Calculated properties

Co2VSi6 (space group P-3m1) | PET-OMat-S (machine-learned potential) | Hill shear modulus: 58.12 GPa | isotropic Young's modulus in the Voigt–Reuss–Hill (VRH) scheme: 153.7 GPa | C11: 200.1 GPa | C12: 124.9 GPa | C13: 102.4 GPa | C33: 236.3 GPa
monoclinic MnSbSe2I (space group C2/m, #12), spins alternating (001) planes | LDA | computed lowest direct band-gap energy E_dir: 0.458 eV
orthorhombic Hf4ZrC2N3 (space group Imm2, #44), -1.5% biaxial strain in the (001) plane | PBE | maximum first-shell N–neighbour separation r_max: 2.331 Å | perpendicular strain ε_⊥ along the (001) normal: 0.908 %
B20 manganese monosilicide, -2.4% biaxial strain in the (001) plane, other dimensions held | MACE-MPA-0 (machine-learned potential) | elastic strain energy: 18.41 meV/atom | average in-plane normal stress (+ tensile, − compressive): -10.72 GPa
C15 Au2Bi | PET-MAD-S 1.6 (machine-learned potential) | Hill shear modulus: 18.28 GPa | isotropic Young's modulus in the Voigt–Reuss–Hill (VRH) scheme: 52.07 GPa | C11: 133.4 GPa | C12: 104.9 GPa | C44: 21.59 GPa | VRH Poisson's ratio: 0.424
R8 tin | PBEsol | computed energy band gap: 0.0 eV; vs experiment: Sn (Fd-3m): band gap 0 eV (at an unstated temperature)
tetragonal ordered Hf0.5Ti0.5N (space group P4/mmm, #123) | PET-OMat-S (machine-learned potential) | compression modulus: 261 GPa
ZrNbMn (space group Imma), -0.8% uniaxial strain along [001] | PBE | maximum first-shell Nb–neighbour separation r_max: 3.102 Å | mean transverse normal strain: 0.314 %
orthorhombic VPbO4 (space group Cmmm, #65) | PBEsol (remark: not the ground state) | mass density: 7.434 g cm⁻³ | average nearest-neighbour interatomic distance: 1.948 Å | a-axis length: 6.727 Å | unit-cell edge length b: 6.757 Å | cell parameter along the c axis: 3.166 Å | Pb-site bond length averaged over the 6 nearest neighbours: 2.194 Å
trigonal IrAgCu (space group P3m1, #156), on the lattice of CoAgCu | PBEsol (remark: doubtful) | average band velocity magnitude at E_F: 4.139 10⁵ m/s
rhombohedral CaB3C3 (space group R3m, #160), on the lattice of CeB3C3 | PBEsol | N(E) within ~0.2 eV of E_F: 0.229 states/eV per atom
cubic Hg2O (mercury(I) oxide) (space group Pn-3m, #224), on the lattice of Ag2O | PBE+D3(BJ) | N(E) within ~0.2 eV of E_F: 0.387 states/eV per atom